| crystal | symmetry | system | theory | remark | result | experiment |
|---|---|---|---|---|---|---|
| Na2RhO2F | P-3m1, #164 | - | r2SCAN | - | min. optical phonon freq. at Γ (imag. as negative) 123.0 cm-1; average ε_∞ 4.353; zero-frequency electronic refractive index (directional average) 2.086; birefringence (n_e − n_o) -0.688 | - |
| MnInNO | Pmc21, #26 | - | r2SCAN | not the ground state | total magnetic moment per atom 1.23 Bohr magnetons per atom | - |
| Ta2ZrMoP4 | P3m1 | - | PBEsol | - | computed band gap 0.00 eV | - |
| BiTaO4 | I41/amd, #141 | - | PBEsol | - | V/N 15.7 Å3/atom | BiTaO4 (Pnna): volume 13.72 Å³/atom (diffraction) |
| Ti2C | Cmcm | on the lattice of Ti2O | r2SCAN | - | density of states within about 0.2 eV of the Fermi energy 0.538 states/eV per atom; ħω_p (directional average) 3.819 eV; ⟨ρλ⟩ (orientational average) 12.49 10⁻¹⁶ Ω m² | - |
| Ra2Be4AsP3 | Amm2 | - | PET-MAD-S 1.6 (machine-learned potential) | - | B_0 60 GPa | - |
| VBiO5 | C2/c, #15 | - | rSCAN | doubtful | harmonic average of the effective mass of holes over crystal directions 3.213 m0 | - |
| BaSrZn2SiAl | P3m1 | - | PBEsol | - | Debye characteristic temperature from elastic data 248.6 K | - |
| SrPbCu2P2 | P-3m1, #164 | keeping the SrPbCu2As2 lattice | MN12-SX | - | computed band gap 0.00 eV | - |
| Ca2BiNbO6 | R-3 | - | PBEsol | doubtful: two programs disagree under PBEsol | static k value 147.5 | - |
| BSi2P | I-42d, #122 | - | PBEsol | without LO-TO splitting | highest-frequency Γ mode without LO–TO splitting 763 cm-1 | - |
| Li3NbS3Te | R3m, #160 | +2% equibiaxial strain in (0001) | r2SCAN | - | V/N 30.1 Å3/atom | - |